{"compound": "(10-10)-oriented NiCoSi4 surface", "space_group": "No. 166", "system": "film 6.5 angstroms in thickness", "method": "r²SCAN", "work function [eV]": 4.93}
{"compound": "(11-20)-oriented ordered Ga0.4In0.6As surface", "space_group": "No. 160", "system": "film 6.3 angstroms in thickness", "method": "GGA-PBEsol", "computed smallest direct gap [eV]": 0.648}
{"compound": "MoNbS2Se2", "space_group": "No. 187", "system": "neutral Mo on the Nb site, 24 atoms per supercell", "method": "GFN1-xTB (tight binding)", "density of states within about 0.4 eV of the Fermi level [states/eV per atom]": 0.480}
{"compound": "Bi2PbTe4", "space_group": "No. 160", "method": "HSE", "remark": "doubtful: the gap is so narrow that the bands may be crossed or inverted", "computed band gap [eV]": 0.10, "experimental value": "Bi2PbTe4 (R-3m): band gap = 0.23 eV (an indirect gap, at 17 K, by angle-resolved photoemission, on a single crystal)"}
{"compound": "WMoN2", "space_group": "P63/mmc", "system": "neutral Mo vacancy, 32-atom cell, from the pure elements", "method": "PET-OMat-S (machine-learned potential)", "defect formation energy [eV]": -0.35}
{"compound": "AuCu3-type Pb3La", "method": "PET-OMat-S (machine-learned potential)", "longitudinal speed of sound in a polycrystal [km/s]": 2.581, "transverse speed of sound in a polycrystal [km/s]": 1.320, "elastic Debye temperature [K]": 140.2}
{"compound": "(10-10)-oriented PdCo surface", "space_group": "No. 166", "system": "film 6.1 angstroms in thickness", "method": "GGA-PBEsol", "surface energy [J/m2]": 2.00}
{"compound": "orthorhombic BaF2", "space_group": "Pnma", "method": "PET-MAD-S 1.6 (machine-learned potential)", "volume [Å³/atom]": 17.9, "experimental value": "BaF2 (Fm-3m): volume = 19.86 Å³/atom (diffraction)"}
{"compound": "Ni3Pd3FeV", "space_group": "No. 115", "method": "PW91", "density of states within about 0.4 eV of the Fermi level [states/eV per atom]": 1.040, "spin polarisation near the Fermi level [%]": -18.58, "largest spin moment on one atom [μB]": 3.064}
{"compound": "(10-11)-oriented Cd2BaSb2 surface", "space_group": "No. 164", "system": "film 7.5 angstroms in thickness", "method": "GGA-PBEsol", "remark": "doubtful: it includes the strain energy of another functional's geometry", "surface energy [J/m2]": 0.38}
{"compound": "(11-20)-oriented ZnCdNF surface", "space_group": "No. 156", "system": "film 8.5 angstroms in thickness", "method": "GGA-PBEsol", "mean distance to the nearest neighbour [Å]": 2.039, "distance between the film's outermost nuclei [Å]": 7.114, "shortest distance between two atoms [Å]": 1.874}
{"compound": "ordered Mo0.5W0.5S2", "system": "atomically thin sheet", "method": "revPBE", "electron affinity [eV]": 3.94}